Tm4Mn4Sn7 (I4/mmm): calculated and measured properties

Volume
- calculated, r²SCAN: 22.14 Å³/atom
- calculated, GGA-PBE: 21.65 Å³/atom
- measured: 21.54 Å³/atom (diffraction)

Lattice constant a
- calculated, GGA-PBE: 14.95 Å
- measured: 14.88 Å (diffraction)

Lattice constant c
- calculated, GGA-PBE: 5.809 Å
- measured: 5.837 Å (diffraction)